Computed values

L12 Pd3Ti [Pm-3m], -2.4% axial strain in the [111] direction | EAM (force field) | volume: 15.6 Å³/atom; vs measured: unstrained Pd3Ti (Pm-3m): volume = 13.94 Å³/atom (diffraction)
HfLaNbO6 [P312] | DFT-PBEsol | elastic constant C33: 148.5 GPa | elastic constant C44: 54.85 GPa | Poisson's ratio (Hill average): 0.327 | longitudinal speed of sound in a polycrystal: 5.693 km/s | transverse speed of sound in a polycrystal: 2.888 km/s | elastic Debye temperature: 399.6 K
InSnSb [P63mc] | DFT-r2SCAN | energy of formation: 0.00 eV/atom
Li2Nb2SeTe3 [P3m1], pressurized to 4 GPa | MGGAC | calculated smallest direct gap: 0.944 eV
CoMn3Pb2V2 [R3m] | SG4 | volume: 13.6 Å³/atom
Co2Hf3Ru2Si5 [Pmm2] | BEEF-vdW | density of states within about 0.4 eV of the Fermi level: 0.499 states/eV per atom
AlO [P41212], same cell size and shape as GaO | DFT-PBEsol (remark: doubtful) | mean electron mass: 1.16 m_e
C14H24N2NiO15P4 [C2/c], under biaxial strain of +1% in the (001) plane | N12-SX | net moment: 0.03 μB/atom
triclinic Mg2O7V2, biaxially strained by +3% in the (001) plane, cell otherwise fixed | DFT-PBEsol (remark: doubtful) | mean electron mass: 3.91 m_e
KLi4Rb3Te4 [I4mm] | WC | calculated band gap: 2.35 eV
Ga3Al5P7As [R3m], +1.5% biaxial strain in the (0001) plane, other dimensions held | DFT-r2SCAN | hole mass (harmonic mean over directions): 0.334 m_e | energy relative to the unstrained cell: 6.028 meV/atom | mean in-plane stress, positive in tension: 3.093 GPa
Co4IrPt2 [R3m] | PBEsol+DMFT | largest lasting moment of a d shell in the paramagnet: 1.052 μB | largest instantaneous moment of a d shell: 1.713 μB | mass enhancement of the quasiparticles: 2.299